Simulation summary

Calculations on hexagonal La2O2S (P-3m1) (-1.2% biaxial strain in the (11-20) plane) with SCAN yield a calculated band gap of 3.42 eV.
Calculations on orthorhombic strontium indium sulfide (#66) (shear strain of +3% between the [010] and [100] directions) with DFT (PBE) yield a calculated band gap of 2.10 eV.
With DFT-LDA, we obtain for rhombohedral In3Ga2P5 (#160) a hole mass (harmonic mean over directions) of 0.139 m_e.
With DFT (PBE), we obtain for orthorhombic HfSn2SiO8 (#65) an electron effective mass of 0.30 electron masses.
With rSCAN, we obtain for rock salt mercuric telluride (rock-salt (B1) input geometry) a density of states within about 0.2 eV of the Fermi level of 0.537 states/eV per atom and a mean Fermi velocity of 7.982 10⁵ m/s.
Calculations on trigonal Ti2Mo2CN3 (#156) (-0.5% [0001] uniaxial strain) with PET-OMat-S (machine-learned potential) yield a volume of 10.0 Å³ per atom.
Calculations on GeSi7 (P-43m) (+2% uniaxial strain along [111], other dimensions held) with MACE-MPA-0 (machine-learned potential) yield an energy relative to the unstrained cell of 4.085 meV/atom and a uniaxial stress, positive in tension of 3.135 GPa.
Calculations on ScNbMo2Fe2 (Imm2) (+1% uniaxial strain along [010], other dimensions held) with DFT (PBEsol) yield a mean distance to the nearest neighbour of 2.617 Å, a shortest distance from Nb to its first shell of neighbours of 2.874 Å and a longest distance from Nb to its first shell of neighbours of 3.148 Å.
With DFT (PBEsol), we obtain for monoclinic Ge5C3 (#8) (+3% biaxial (001) strain at constant perpendicular cell length) a density of states within about 0.2 eV of the Fermi level of 0.124 states/eV per atom and a mean in-plane stress, positive in tension of 7.214 GPa.
With DFT (PBE), we obtain for V2TaNbO8 (C222) (-1.5% biaxial strain in the (001) plane) a volume of 12.3 Å³ per atom.
In experiments on ZrSiO4 (I41/amd), the band gap is 7.1 eV (estimate from synchrotron-excited luminescence spectra). With HSEsol, we obtain for orthorhombic zirconium orthosilicate (#65) a calculated band gap of 3.09 eV.
As measured, unstrained Sb (R-3m) has a highest zone-centre phonon of 155.8 cm⁻¹ (single crystal, 7 K, femtosecond pump-probe reflectivity). Calculations on A7 antimony (ε_biax = +2% in the (0001) plane) with SevenNet-0 (machine-learned potential) (remark: without LO-TO splitting) yield a highest zone-center phonon of 127 cm⁻¹.
With DFT (PBEsol), we obtain for cubic Ta4Al3Ru (#229) a volume of 16.0 Å³ per atom.
With DFT (PBEsol), we obtain for monoclinic HfZr2TiN4 (#10) (ε_biax = +3.6% in the (001) plane) a density of states within about 0.2 eV of the Fermi level of 0.370 states/eV per atom, an energy relative to the unstrained cell of 38.79 meV/atom and a mean in-plane stress, positive in tension of 15.49 GPa.
Calculations on orthorhombic BaSrHf2O6 (#65) with SevenNet-0 (machine-learned potential) yield a volume of 14.5 Å³ per atom.
Experimentally, BaTiO3 (Pm-3m) has a band gap of 3.41 eV (thermal gap from high-temperature equilibrium conductivity (above 600 C), conductivity minimum vs PO2). With HSE03, we obtain for cubic BTO (#221) a calculated smallest direct gap of 3.089 eV.
Calculations on monoclinic InSbTe3 (#12) with PBE+D3(BJ) yield a density of 6.673 g/cm³, a mean distance to the nearest neighbour of 2.976 Å, a lattice constant a of 19.87 Å, a lattice constant b of 4.287 Å, a lattice constant c of 7.304 Å and a β of the conventional cell of 97.79 °.
With DFT (PBEsol), we obtain for monoclinic CuSbSe2O8 (#6) a lattice constant a of 4.956 Å, a lattice constant b of 6.771 Å, a lattice constant c of 5.209 Å, a density of 4.525 g/cm³, a mean distance to the nearest neighbour of 1.740 Å and a β of the conventional cell of 98.47 °.
In experiments on unstrained TiO2 (I41/amd), the optical gap is 3.2 eV (the edge, not the first allowed direct transition, at room temperature, by optical absorption). With B3LYP, we obtain for anatase (titania) (ε_biax = -1.6% in the (100) plane) a calculated band gap of 3.79 eV.
With DFT-LDA, we obtain for tetragonal K3BaSe2Cl (#123) a hole mass (harmonic mean over directions) of 0.494 m_e.
With DFT (PBEsol), we obtain for orthorhombic SrCaTi2O6 (#63) a lattice constant a of 7.683 Å, a lattice constant b of 7.713 Å, a lattice constant c of 7.713 Å, a density of 4.642 g/cm³ and a mean distance to the nearest neighbour of 2.056 Å.
When Sn (I41/amd) is measured, the volume is 27.05 Å³/atom (diffraction). With vdW-DF-cx, we obtain for hexagonal tin (#194) a volume of 35.9 Å³ per atom.
With DFT (PBEsol), we obtain for kappa-Fe3AlC (-0.75% [001] uniaxial strain) a magnetic moment of 0.57 μB per atom.
Calculations on orthorhombic Ga4As3Sb (#25) with r2SCAN meta-GGA yield a lowest optical phonon at the zone centre (negative if imaginary) of 58.53 cm⁻¹.